How well do first-principles methods describe Cs2PtBr6 (Fm-3m)?

Band gap
- calculated, DFT (LDA): 1.29 eV
- calculated, DFT-PBE: 1.42 eV
- calculated, GW (G0W0 from PBEsol): 3.49 eV
- calculated, GLLB-SC: 2.66 eV
- calculated, DFT-PBEsol: 1.39 eV
- calculated, HSE06@PBE: 2.47 eV
- experiment: 1.88 eV (optical gap, powder)

Lattice constant a
- calculated, DFT-PBE: 11.05 Å
- experiment: 10.67 Å (K2PtCl6 type)
- experiment: 10.65 Å (K2PtCl6 type)
- experiment: 10.63 Å (K2PtCl6 type, cubic, X-ray powder diffraction)